Computed values

## KScTi₂O₆ [#121], external pressure of 3 GPa
GGA-PBEsol results
calculated band-gap energy: 2.1 eV

## Ga3AlO6 [R3]
DFT-LDA results
V/N: 9 Å^3/atom

## IrAl₃ [#166], -1.6% uniaxial deformation along [11̄00]
DFT-LDA results
remark: doubtful
mean carrier speed at the Fermi energy: 6.404 10⁵ m/s

## InGaN2 [P3m1]
HSE06@PBE results
calculated band-gap energy: 1.4 eV
lab value: In0.5Ga0.5N (alloy, wurtzite, P63mc): band gap = 1.75 eV (film, 295 K, optical absorption)

## β-InSe [P63/mmc], +1% biaxial strain in the (0001) plane
MACE-MPA-0+D3(BJ) (machine-learned potential) results
ΔE vs. the undeformed cell: 1.589 meV per atom
average in-plane stress (tensile positive): 0.818 GPa

## InGa3N4 [P3m1], +0.5% biaxial strain in the (0001) plane
GGA-PBE results
calculated minimum direct band gap: 0.620 eV
lab value: InGa3N4 (alloy, P63mc): band gap = 2.55 eV (film, 105 nm, 295 K, optical transmission)

## ZrNb3O8 [Cmmm]
DFT-LDA results
Debye temperature from elastic constants: 524.5 K

## SnTe [#63], -0.5% uniaxial deformation along [100]
rev-vdW-DF2 results
V/N: 32 Å^3/atom
lab value: unstrained SnTe (Fm-3m): volume = 31.11 Å³/atom (diffraction)